Q: What does r2SCAN give for ordered CdS<sub>0.75</sub>Te<sub>0.25</sub> (space group P-4m2)?
A: The formation energy is -0.73 eV atom⁻¹.

Q: What does HSE06 give for Al<sub>2</sub>GaBP<sub>4</sub> (space group P3m1) (remark: without LO-TO splitting)?
A: The highest optical phonon frequency at Γ is 716 cm^-1.

Task: estimate the r2SCAN result for Ag3SO4F (space group P-43m) (at 4 GPa).
Answer: average volume per atom 13.2 Å³ per atom

Task: estimate the HSE06 result for Ti<sub>6</sub>O (space group P-31m) (+2% uniaxial strain along [11-20]).
Answer: calculated E<sub>gap</sub> 0.00 eV

Q: What does AM05 give for YInN2 (space group P3m1)?
A: The calculated direct band gap is 0.808 eV.

Q: What does r2SCAN give for Ta<sub>6</sub>C<sub>5</sub> (space group C2/m) (-2% biaxial strain in the (001) plane)?
A: The average volume per atom is 11.7 Å³ per atom.

Q: What does HSE06 give for Al<sub>2</sub>InPAs<sub>2</sub> (space group Immm)?
A: The Debye temperature Θ<sub>D</sub> from the average sound velocity is 374.6 K.

Task: estimate the SevenNet-l3i5 (machine-learned potential) result for Cu<sub>2</sub>PdHf<sub>2</sub> (space group I4/mmm).
Answer: bulk modulus K 155 GPa

Q: What does MACE-MPA-0 (machine-learned potential) give for MnSiO3 (space group R-3)?
A: The average volume per atom is 10.0 Å³ per atom.
Experimentally, MnSiO3 (P-1) has a volume of 11.50 Å³/atom (diffraction).

Task: estimate the r2SCAN result for Tl<sub>2</sub>MgSrCl<sub>6</sub> (space group R-3) (remark: doubtful).
Answer: m<sub>e</sub>* 0.70 m0

Task: estimate the r2SCAN result for ZrNb<sub>2</sub>Mg<sub>2</sub> (space group I4/mmm).
Answer: lowest optical phonon frequency at Γ (imaginary shown as negative) 72.19 cm^-1

Task: estimate the EV93 result for Sc<sub>2</sub>Se<sub>2</sub>Te (space group R3m).
Answer: m<sub>e</sub>* 0.54 m0

Task: estimate the r²SCAN+D3(BJ)-ATM+SOC result for AcRhH6 (space group R-3m) (-3% biaxial strain in the (0001) plane).
Answer: average volume per atom 9.6 Å³ per atom

Task: estimate the r2SCAN result for Cd<sub>2</sub>Sb<sub>2</sub>O<sub>7</sub> (space group C2/m).
Answer: polycrystalline shear wave velocity 2.112 km/s and Debye temperature Θ<sub>D</sub> from the average sound velocity 283.7 K

Q: What does r2SCAN give for Ga<sub>3</sub>PdSc<sub>2</sub> (space group P3m1)?
A: The density of electronic states g(E) within roughly 0.2 eV on either side of the Fermi level is 0.523 states/eV per atom.

Q: What does PET-OMat-S (machine-learned potential) give for HgCdMg<sub>2</sub>Se<sub>4</sub> (space group I-42m)?
A: The formation energy is -0.82 eV atom⁻¹.

Task: estimate the PET-OMat-S+D3(BJ) (machine-learned potential) result for Hf3SnO8 (space group Immm).
Answer: average volume per atom 12.5 Å³ per atom

Task: estimate the HISS+SOC result for Sn<sub>2</sub>LiNaCl<sub>6</sub> (space group R3).
Answer: calculated E<sub>gap</sub> 4.95 eV

Q: What does r2SCAN give for AlGaS<sub>3</sub> (space group Cc) (+0.5% uniaxial strain along [001])?
A: The lowest optical phonon frequency at Γ (imaginary shown as negative) is 83.28 cm^-1, the relative permittivity ε<sub>r</sub> (electronic contribution, averaged over directions) is 4.943 and the directionally averaged long-wavelength refractive index is 2.223.

Q: What does r2SCAN give for ZnSr<sub>3</sub>N (space group Pm-3m)?
A: The average volume per atom is 28.7 Å³ per atom.

Q: What does HSE06+BSE give for beta-SrCN<sub>2</sub>?
A: The ground-state direct-exciton binding energy is 1.315 eV and the refractive index at λ = 589 nm from the Bethe–Salpeter equation is 1.905.

Task: estimate the HSE06 result for FeSi (space group Pm-3m) (at 6 GPa) (remark: doubtful: the average over energy may be far from the value at the Fermi level itself, and can even change the other way).
Answer: density of electronic states g(E) within roughly 0.2 eV on either side of the Fermi level 0.044 states/eV per atom

Task: estimate the HSE06 result for Ti2SnN (space group R-3m) (on the lattice of Ti2GeN).
Answer: density of electronic states g(E) within roughly 0.2 eV on either side of the Fermi level 0.499 states/eV per atom and mean Fermi speed 5.230 10⁵ m/s

Q: What does PBEsol give for ordered Sn<sub>0.5</sub>Ge<sub>0.25</sub>Si<sub>0.25</sub> (space group C2) (+2.4% uniaxial strain along [100])?
A: The average volume per atom is 27.8 Å³ per atom.